LiCaNi2P2 [P-3m1, #164]; r2SCAN; volume per atom 14 Å^3/atom
KBaLaI6 [Fdd2]; r2SCAN; volume per atom 55 Å^3/atom
AuSbTe [P63mc, #186], non-spin-polarized; r²SCAN+rVV10; volume per atom 26 Å^3/atom
BaThO3 [Pnma, #62]; LDA; volume per atom 17 Å^3/atom [expt.: BaThO3 (Pm-3m): volume 17.98 Å³/atom (diffraction)]
Ca3Sm2Tc3O12 [P-1, #2]; HSE06; volume per atom 12 Å^3/atom
RbAuS [Cmcm, #63]; r2SCAN; volume per atom 30 Å^3/atom [expt.: volume 29.63 Å³/atom (diffraction)]
LiV3O6 [Pnnm, #58]; r2SCAN; volume per atom 9 Å^3/atom
ScNiSi [Imm2, #44]; r2SCAN; volume per atom 15 Å^3/atom [expt.: ScNiSi (Pnma): volume 14.81 Å³/atom (diffraction)]